DFT results

- BiSbTe3 [R3m, no. 160]: DFT (LDA) volume 32 Å³/atom
- LN [C2/m, no. 12]: DFT-PBEsol volume 12 Å³/atom [experiment: LiNbO3 (R3c): volume 10.62 Å³/atom (293 K, diffraction)]
- Pt2Cu3 [R-3m, no. 166]: MEAM (force field) volume 13 Å³/atom
- hexagonal tungsten silicide, biaxially strained by +2% in the (11-20) plane: r2SCAN+rVV10 volume 14 Å³/atom [experiment: unstrained WSi2 (I4/mmm): volume 13.48 Å³/atom (diffraction)]
- AuBi3 [Fm-3m, no. 225]: SevenNet-0 (machine-learned potential) volume 28 Å³/atom
- CoNiAl2 [P4/mmm, no. 123], biaxially strained by -1.2% in the (100) plane: DFT-PBEsol volume 11 Å³/atom
- lanthanum(III) oxide [P6/mmm, no. 191], relaxed from P321: DFT-PBEsol volume 22 Å³/atom [experiment: La2O3 (Ia-3): volume 18.62 Å³/atom (diffraction)]
- RuWO5 [Amm2, no. 38], biaxially strained by +1.5% in the (010) plane: DFT-PBEsol volume 13 Å³/atom